Benchmark for Dy2O3 (Ia-3)

Debye temperature: calculated: r²SCAN 386 K | measured: 377.9 K (Mn2O3 type, polycrystal, 298 K, from elastic constants)
Young's modulus: calculated: r²SCAN 177 GPa; DFT-LDA 180 GPa; r2SCAN+rVV10 177 GPa; HSE 180 GPa | measured: 170.5 GPa (ceramic, pore-free)
Band gap: calculated: r2SCAN+U, with Dy³⁺ and U = 5 eV, on the r2SCAN structure 4.28 eV | measured: 4.9 eV (optical edge)
Highest zone-center phonon (calculated without LO-TO splitting): calculated: r²SCAN 596 cm⁻¹; PBE0 597 cm⁻¹ | measured: 589 cm⁻¹ (powder, Raman)
Volume: calculated: rev-vdW-DF2 14.94 Å³/atom; AM05 14.69 Å³/atom; GGA-PBEsol 14.66 Å³/atom; optB88-vdW 15.07 Å³/atom; PBE0 14.88 Å³/atom; HSEsol 14.53 Å³/atom; revPBE+D3 14.94 Å³/atom; HSE 14.87 Å³/atom; r²SCAN 14.88 Å³/atom; r2SCAN+D4 14.79 Å³/atom; DFT-LDA 14.26 Å³/atom; GGA-PBE 15.18 Å³/atom; HSE06+D3 14.51 Å³/atom; vdW-DF-cx 14.78 Å³/atom | measured: 15.01 Å³/atom (diffraction)
Grüneisen parameter at 300 K: calculated: r²SCAN 1.28 | measured: 1.214 (Mn2O3 type, polycrystal, 298 K)